Calculated properties

crystal	symmetry	case	functional	remark	calculated Eg [eV]	experimental value
antifluorite potassium sulfide	-	(111) face, 12.9 Å thin film	PBE	-	2.05	-
ScGa	Pm-3m	-	PBEsol	-	0.00	-
orthorhombic bismuth antimonate	Cmmm, orthorhombic	-	PBE	-	0.82	-
cubic ordered InSb0.75P0.25	P-43m, cubic	-	LDA	-	0.00	-
Nb2As3P	Cm	(010) surface, 10.0 Å film	optB86b-vdW	-	0.00	-
monoclinic ordered Sn0.5Ge0.5O2	P2_1/c, monoclinic	(010) face, 9.8 Å thin film	HSE06@PBE	-	2.78	-
Y2Si3N4O3	P-421m	-	HSE06	-	4.12	-
trigonal ordered InSe0.5S0.5	P-3m1, trigonal	2D slab, N = 3 layers	HSE06	-	1.80	-
rhombohedral ordered LiTa0.5Nb0.5O3	R3, rhombohedral	-	GW (G₀W₀@PBEsol)	-	5.18	-
zinc-blende GaAs	F-43m	(110) surface, 8.1 Å film	HSE06@PBE	-	1.67	bulk GaAs (cubic, F-43m): band gap 1.42 eV (direct)
SnGeSb4Te8	Cm	-	HSE06+D3(BJ)	doubtful: the step to a band edge, which was taken from another method's bands, may not hold here	0.26	-
rh-indium oxide	-	(0001) face, 4.8 Å thin film	HSE06@PBE	-	2.75	bulk In2O3 (corundum type, R-3c): band gap 3.0 eV (approximate)
monoclinic ZrPtSe4	P2/m, monoclinic	2D slab, N = 3 layers	LDA	doubtful: the cells may differ in a second way, such as a distortion that only some of them made, so their differences needn't come from the stated change	0.17	-
tetragonal PtCoGeSi	P4mm, tetragonal	(110) face, 4.6 Å thin film	PBEsol	-	0.00	-
rhombohedral ordered Na0.5Li0.5Ta0.5Nb0.5O3	R3, rhombohedral	-	SCAN	-	3.61	-
tetragonal TiRhCoAl	P4mm, tetragonal	(110) face, 8.5 Å thin film	PBE	-	0.00	-
alpha-quartz SiO2	P3121	(0001) surface, 7.4 Å film	PW91	-	3.71	bulk SiO2 (quartz, P3121): band gap 9.0 eV (approximate)
diamond cubic Si	Fd-3m	(111) surface, 15.7 Å film, hydrogen-capped	LDA	-	0.78	bulk Si (diamond cubic, Fd-3m): band gap 1.12 eV (300 K, absorptance spectroscopy with Tauc analysis)
orthorhombic Rb2Se3	Cmc2_1, orthorhombic	-	HSE06@PBE	-	1.36	-
wurtzite GaSb	P63mc	(10-10) surface, 11.2 Å film	PBEsol	-	0.39	GaSb (P63mc): band gap 0.84 eV (nanostructure, monochromated valence EELS onset)
β-molybdenum disilicide	-	(0001) face, 8.8 Å thin film	vdW-DF-C09	-	0.00	-
rhombohedral LaYAl2O6	R32, rhombohedral	-	LDA	-	4.49	-
cubic barium zirconate	Pm-3m, cubic	-	HSE06	-	4.74	band gap 5.02 eV (powder, diffuse reflectance)
LaO	F-43m	-	MS2	-	0.00	LaO (NaCl type, Fm-3m): band gap 0 eV (metallic, no gap)
rhombohedral CsCrS2	R-3m, rhombohedral	-	HSE06	-	2.43	-
WSTe	R3m	sheet, 1 layer	optB88-vdW	-	1.01	-
Ga3Al2AsSb4	Imm2	-	PBEsol	-	0.27	-
InGaAlN3	P21	-	HSE06@PBE	-	2.87	-
cubic rhodium	Fm-3m, cubic	(001) face, 17.2 Å thin film	LDA	-	0.00	bulk Rh (Fm-3m): band gap 0 eV (a metal, no gap)
SrZrO3	Pnma	(001) surface, 8.6 Å film	PBEsol	-	3.59	-
beta-silicon carbide	-	(110) face, hydrogen-terminated film, 15.5 Å thick	PBEsol	-	1.56	bulk SiC (3C, F-43m): band gap 2.2 eV (298 K)
tetragonal Ag4WO4	I4/mmm, tetragonal	-	LDA	-	0.89	-